DFT results

| Formula | Symmetry | Case | Functional | Remark | Mean atomic volume [Å³ per atom] | observed |
|---|---|---|---|---|---|---|
| COSe | R3m, No. 160 | - | HSE06+D3 | - | 25.6 | - |
| TiPtRu2 | P21/m, No. 11 | - | r2SCAN | - | 14.4 | - |
| MoZr2N | Immm, No. 71 | - | PBEsol | - | 16.2 | - |
| TeO3 (tellurium(VI) oxide) | P6322, No. 182 | - | SCAN | - | 10.9 | TeO3 (R-3c): volume 11.27 Å³/atom (diffraction) |
| Ta3WTi2C6 | P-3m1, No. 164 | -0.5% uniaxial strain along [11-20] | r2SCAN+rVV10 | - | 10.6 | - |
| WTi2S2Se4 | P3m1, No. 156 | -2% biaxial strain in the (0001) plane | rev-vdW-DF2 | - | 20.5 | - |
| PbBeSTe | R3m | at 0.5 GPa | PBEsol | - | 22.3 | - |
| KInS2 | Pna21 | -1% biaxial strain in the (100) plane | PBEsol | - | 27.6 | unstrained KInS2 (C2/c): volume 27.91 Å³/atom (diffraction) |
| Au2CuSn | P4/mmm, No. 123 | - | PBEsol | - | 17.0 | - |
| Ta3Ti2W3 | Immm, No. 71 | +0.8% uniaxial strain along [001] | PBEsol | - | 16.5 | - |
| LiCo2IO6 | R3, No. 146 | -0.75% biaxial strain in the (10-10) plane | CHGNet 0.3.0 (machine-learned potential) | doubtful: the cells may differ in a second way, such as a distortion that only some of them made, so their differences needn't come from the stated change | 10.3 | - |
| cubic antiperovskite Ba3SnO | - | +3% uniaxial strain along [001] | MACE-MPA-0 (machine-learned potential) | - | 33.7 | unstrained Ba3SnO (Pm-3m): volume 32.34 Å³/atom (diffraction) |